{"compound": "Mn4BaO8", "space_group": "R-3m, No. 166", "method": "GGA-PBE", "density of states within about 0.4 eV of the Fermi level [states/eV per atom]": 0.432, "spin polarisation near the Fermi level [%]": -96.36, "largest spin moment on one atom [μB]": 2.144}
{"compound": "TaAuLiCl6", "space_group": "R3, No. 146", "system": "at 1 GPa", "method": "DFT-LDA", "density of states within about 0.2 eV of the Fermi level [states/eV per atom]": 0.614}
{"compound": "wurtzite boron nitride", "system": "+1.5% biaxial strain in the (0001) plane, other dimensions held", "method": "HSE06@PBE", "computed band gap [eV]": 6.68, "lab value": "unstrained BN (phase not stated): band gap 6.0 eV"}
{"compound": "Co3Mn", "space_group": "P4/mmm, No. 123", "method": "r²SCAN", "density of states within about 0.4 eV of the Fermi level [states/eV per atom]": 1.022, "largest spin moment on one atom [μB]": 2.884, "lab value": "Co0.75Mn0.25 (alloy, Fm-3m): ordered moment 0.6 μB (for Co, average moment)"}
{"compound": "Ge2CO6", "space_group": "C222, No. 21", "system": "at 2.5 GPa", "method": "GGA-PBE", "longest distance from C to its first shell of neighbours [Å]": 1.386, "change in volume [%]": -2.164}
{"compound": "WHfLi2O6", "space_group": "R3, No. 146", "method": "GGA-PBE", "formation energy [eV/atom]": -2.62}
{"compound": "Sn2Cu2AuAg3", "space_group": "Pm, No. 6", "system": "+3% biaxial strain in the (010) plane", "method": "GGA-PBEsol", "longest distance from Ag to its first shell of neighbours [Å]": 3.332, "strain normal to the (010) plane [%]": -3.483}
{"compound": "Ti2SnBa3O9", "space_group": "P4/mmm, No. 123", "method": "r²SCAN", "remark": "doubtful", "hole mass (harmonic mean over directions) [m_e]": 1.386}